Calculated properties

With DFT (PBEsol), we obtain for AgPS (Pnma, orthorhombic) (under biaxial strain of -2.4% in the (001) plane) an average volume per atom of 20 A^3/atom. Calculations on LaAuSb (P3m1, trigonal) with DFT (PBEsol) yield an average volume per atom of 26 A^3/atom. In the lab, LaAuSb (P63/mmc) shows a volume of 26.13 Å³/atom (295 K, diffraction).